Simulation summary

With r²SCAN, we obtain for strontium zirconium oxide (SrZrO3) (Pnma) a calculated band gap of 4.3 eV. With HSE06, we obtain for NaCu(SO4)F (C2/c) a calculated band gap of 4.3 eV. With G0W0 with spin-orbit coupling, we obtain for AgSbF8 (P-1) a calculated band gap of 4.3 eV. Calculations on SnMo2O5 (P-1) with r2SCAN+rVV10 yield a calculated band gap of 0.9 eV. With r2SCAN+U, we obtain for WSiO3 (Pmma) a calculated band gap of 2.8 eV. With HSE06 with spin-orbit coupling, we obtain for HgThTe2 (Fm-3m) a calculated band gap of 0.5 eV. With r2SCAN+rVV10, we obtain for Sc2ZrO5 (P1) (spin-unpolarized) a calculated band gap of 4.3 eV. With r2SCAN+rVV10, we obtain for Zn2In2S5 (Cm) (spin-unpolarized) a calculated band gap of 1.5 eV. As measured, Zn2In2S5 (hexagonal) has an optical gap of 2.5 eV (300 K, fundamental absorption edge). With r²SCAN, we obtain for ZnRh2O5 (P6_3/mmc) a calculated band gap of 0.0 eV. With HSE06, we obtain for TlGaO3 (R-3) a calculated band gap of 1.7 eV. Calculations on SrCd2O3 (Cmcm) with HSE06 yield a calculated band gap of 2.0 eV. Calculations on GaAlS3 (Cc) with r2SCANh yield a calculated band gap of 3.4 eV. Calculations on V4PtGa3 (P-4m2) with GGA-PBEsol yield a calculated band gap of 0.0 eV. With r²SCAN, we obtain for Sr2MgAlN3 (P-1) a calculated band gap of 2.1 eV. With HSE06, we obtain for Fe2TiSi (Pnma) a calculated band gap of 0.0 eV. Measurements on Fe2TiSi (full Heusler L2_1, Fm-3m) find a band gap of 0.4 eV (film, 300 K, optical absorption). Calculations on ordered SnSe0.5S0.5 (P2_1/m) with r2SCAN+rVV10 yield a calculated band gap of 0.3 eV. Calculations on Mn5SiO12 (Cmmm) with r2SCAN+U yield a calculated band gap of 0.7 eV. With HSE06, we obtain for Mg3IrO6 (Ia-3) a calculated band gap of 2.0 eV. Calculations on Mn5TeCl9 (P2_1/c) with HSE06 yield a calculated band gap of 0.8 eV. With HSEsol, we obtain for CdIn4I6 (P4/mnc) a calculated band gap of 1.8 eV. With HSE06, we obtain for Cs2PbCdO4 (I-4) a calculated band gap of 2.3 eV. Calculations on LaTh2Sb3Te (Cc) with HSE06 yield a calculated band gap of 0.4 eV. Calculations on LaV3O6 (P2_1/c) with HSE06 yield a calculated band gap of 2.7 eV. Calculations on ScRhCu2 (P2/m) with r²SCAN yield a calculated band gap of 0.0 eV.